Computed values

Ba2SnO4 (space group Fddd) / DFT-r2SCAN / median optical excitation energy: 8.964 eV
CaAuAg3 (space group I4mm) / DFT-PBEsol / ΔE_f: -0.23 eV per atom
hexagonal LaZnGe (space group P6₃/mmc, No. 194) / DFT-PBEsol / ΔE_f: -0.71 eV per atom
tetragonal ordered GaP₀.₈₇₅Sb₀.₁₂₅ (space group I4̄2m, No. 121), +1.6% (001) biaxial strain / DFT-PBEsol / direction-averaged hole mass m_h (harmonic mean): 0.175 m0 / E_strained − E_unstrained: 4.028 meV per atom / mean in-plane stress (negative in compression): 1.981 GPa
monoclinic Ta₃WAs₄ (space group Cm, No. 8) / DFT-r2SCAN / ΔE_f: -0.44 eV per atom
chalcopyrite magnesium silicon phosphide, under uniaxial strain of +1% in the [100] direction, other dimensions fixed / DD-PBE0 / calculated E_g: 1.92 eV; vs experiment: unstrained MgSiP2 (I-42d): band gap = 2.2 eV
BaMgAu (space group P-62m) / DFT-r2SCAN / mean atomic volume: 29.5 Å^3/atom
ZnSe2 (space group Fm-3m) / vdW-DF3-opt1 / electronic DOS in a window of about ±0.2 eV centered on the Fermi energy: 0.590 states/eV per atom / Fermi-surface average of v_F: 8.741 10⁵ m/s
Ni5CuIn2 (space group R-3m) / PET-OMat-S (machine-learned potential) / elastic constant C11: 227.8 GPa / elastic constant C12: 123.7 GPa / elastic constant C13: 91.64 GPa / elastic constant C33: 260.6 GPa / elastic constant C44: 19.45 GPa
Mn3FeHg2Al2 (space group Fmmm) / optPBE-vdW / electronic DOS in a window of about ±0.2 eV centered on the Fermi energy: 0.575 states/eV per atom / near-E_F spin polarization: -33.06 % / largest atomic spin magnetic moment: 3.016 μB
monoclinic BaLaNiSbO₆ (space group Cm, No. 8), external pressure of 2 GPa / PBE0-1/3 / calculated E_g: 5.88 eV
tetragonal YbNi₂As₂ (space group I4/mmm, No. 139), -1% (100) biaxial strain / DFT-PBEsol / E_strained − E_unstrained: 2.250 meV per atom / mean in-plane stress (negative in compression): -2.358 GPa
monoclinic HfRu₃N₄ (space group C2/m, No. 12) / DFT-PBEsol / electronic DOS in a window of about ±0.2 eV centered on the Fermi energy: 0.614 states/eV per atom
tetragonal CoSi₄O₁₀ (space group P4/ncc, No. 130) / BEEF-vdW / net magnetization: 0.20 Bohr magnetons per atom
AuC6F5 (space group Cmcm) / DFT-r2SCAN (remark: doubtful: it includes the strain energy of another functional's geometry) / ΔE_f: -0.71 eV per atom
orthorhombic Ti₃Ga₄ (space group Immm, No. 71) / DFT-PBEsol / electronic DOS in a window of about ±0.2 eV centered on the Fermi energy: 0.514 states/eV per atom
tetragonal Ti₄Ru₅Al (space group P4/mmm, No. 123) / DFT-r2SCAN / electronic DOS in a window of about ±0.2 eV centered on the Fermi energy: 0.241 states/eV per atom
ScWB2 (space group Amm2), on the lattice of TiWB2 / DFT (LDA) / electronic DOS in a window of about ±0.2 eV centered on the Fermi energy: 0.314 states/eV per atom
orthorhombic Na₂CuSbS₄ (space group Amm2, No. 38), +3% (001) biaxial strain / DFT-r2SCAN / mean atomic volume: 25.4 Å^3/atom
orthorhombic ordered Al₀.₈In₀.₂P₀.₄Sb₀.₆ (space group Imm2, No. 44), uniaxial strain ε = +0.75% along [001] / DFT-HSE06 / largest Al–ligand distance in the first coordination shell: 2.676 Å / mean ε_trans: -0.239 %
orthorhombic InAl₄P₄N (space group Imm2, No. 44) / GFN1-xTB (tight binding) / mean atomic volume: 20.5 Å^3/atom
orthorhombic Ta₅Os (space group Cmmm, No. 65) / MACE-MPA-0 (machine-learned potential) (remark: without LO-TO splitting) / ω_max(Γ): 175 cm⁻¹
rhombohedral CuB₂SiO₆ (space group R3̄, No. 148) / GAM / electronic DOS in a window of about ±0.2 eV centered on the Fermi energy: 0.476 states/eV per atom / near-E_F spin polarization: -99.93 % / largest atomic spin magnetic moment: 0.580 μB
rhombohedral InB₄NP₄ (space group R3m, No. 160), lattice fixed to that of GaB₄NP₄ / DFT-r2SCAN / mean nearest-neighbour distance: 1.877 Å / mean distance between the indium site and the 4 closest atoms: 2.424 Å
orthorhombic OsNi₄ (space group Immm, No. 71) / DFT-PBEsol (remark: doubtful: the average over energy may be far from the value at the Fermi level itself, and can even change the other way) / electronic DOS in a window of about ±0.2 eV centered on the Fermi energy: 1.202 states/eV per atom
orthorhombic titanium orthosilicate (TiSiO₄) (space group Pmmm, No. 47) / DFT-PBEsol (remark: doubtful) / mean electronic dielectric constant ε_∞: 5.814 / isotropically averaged refractive index n(λ → ∞): 2.411
monoclinic Li₄CdN₂ (space group C2/m, No. 12) / DFT-PBEsol (remark: doubtful: it relaxed to a cell whose proportions differ from the given one's by over 8%) / static relative permittivity: 11.1
BaPbGe2O6 (space group Fm-3m) / DFT-r2SCAN / mean atomic volume: 11.7 Å^3/atom
ThSeF2 (space group Pmmn) / SevenNet-l3i5 (machine-learned potential) (remark: without LO-TO splitting) / ω_max(Γ): 370 cm⁻¹
trigonal KFeO₆Br (space group P312, No. 149), external pressure of 5 GPa / DFT-r2SCAN / largest atomic spin magnetic moment: 1.790 μB
orthorhombic PbSnMgTe₃ (space group Imm2, No. 44), +2% (100) biaxial strain / MACE-MPA-0 (machine-learned potential) / mean atomic volume: 32.6 Å^3/atom
tetragonal Hf₃Ge₂ (space group P4/mbm, No. 127), external pressure of 5 GPa / HSE03 / electronic DOS in a window of about ±0.2 eV centered on the Fermi energy: 0.536 states/eV per atom